SrTiNi2As2 (R3m, rhombohedral) was studied in vdW-DF-cx, where its volume equals 18 Å³ per atom.

Mn2CdZn (P4/mmm) was studied in PBE, where its density of states within about 0.2 eV of the Fermi level equals 0.808 states/eV per atom, its mean Fermi velocity equals 3.290 10⁵ m/s, its spin polarisation near the Fermi level equals -64.52 % and its largest spin moment on one atom equals 3.167 μB.

Within PBE, Sn2Ge5Pb (P3m1, trigonal) is found to have a calculated band gap of 0.0 eV.

zirconium dioxide (P42/nmc, tetragonal) (under uniaxial strain of +1% in the [110] direction) was studied in PET-OMat-S (machine-learned potential), where its volume equals 12 Å³ per atom. In experiments on unstrained ZrO2 (P42/nmc), the volume is 11.13 Å³/atom (diffraction).

Within PBE, Zn2SSe (P-4m2, tetragonal) ((110) in-plane biaxial strain of -0.75%) is found to have a lattice constant a of 3.956 Å, a lattice constant c of 5.546 Å, a density of 4.626 g/cm³, a mean distance to the nearest neighbour of 2.395 Å, a shortest distance from Se to its first shell of neighbours of 2.459 Å and a longest distance from Se to its first shell of neighbours of 2.459 Å.

Within MEAM (force field), MnFe2 (C2/m) (-2.25% uniaxial strain along [100], other dimensions held) (remark: doubtful) is found to have an energy relative to the unstrained cell of 4.804 meV/atom and a uniaxial stress, positive in tension of -5.859 GPa.

Within PBE, a freestanding sheet of thallium(I) iodide (+4.5% in-plane biaxial strain) is found to have an electron affinity of 2.7 eV.

Within PBE, a freestanding sheet of gallium selenide (in the unit cell of GaTe) is found to have an ionization energy of 5.7 eV.

Within r2SCAN+D4, Mg2ZnO3 (P-3m1) (+1.6% uniaxial strain along [0001]) is found to have a volume of 9 Å³ per atom.

In4Ga2NAs5 (C2, monoclinic) was studied in PET-OMat-S (machine-learned potential) (remark: without LO-TO splitting), where its highest zone-center phonon equals 430 cm⁻¹.

RbHgSe (Cmcm, orthorhombic) was studied in PBE, where its formation energy equals -0.4 eV per atom.

CdZn5S3Se3 (Cm) (-1.5% biaxial strain in the (001) plane) was studied in HSE06@PBE, where its calculated smallest direct gap equals 2.514 eV.

Within PW91, CrAlB3 (Cm, monoclinic) ((001) in-plane biaxial strain of -3%) (remark: doubtful) is found to have a density of states within about 0.2 eV of the Fermi level of 0.176 states/eV per atom.

Within r2SCAN, SbNb2AsO10 (Pm, monoclinic) ((001) in-plane biaxial strain of +1.2%) is found to have a lattice constant a of 3.899 Å, a lattice constant b of 3.773 Å, a lattice constant c of 12.57 Å, a density of 4.872 g/cm³, a mean distance to the nearest neighbour of 1.869 Å and a shortest distance from As to its first shell of neighbours of 1.714 Å.

Within PBEsol, BaTiO3 (C2221) (+0.8% biaxial strain in the (001) plane) is found to have an electron effective mass of 0.70 electron masses. When unstrained BaTiO3 (P4mm) is measured, the electron mass is 6.5 m_e.

BST50 (Fm-3m, cubic) (under uniaxial strain of -3% in the [111] direction) was studied in rigid-ion Morse (force field), where its lowest optical phonon at the zone centre (negative if imaginary) equals 128.9 cm⁻¹.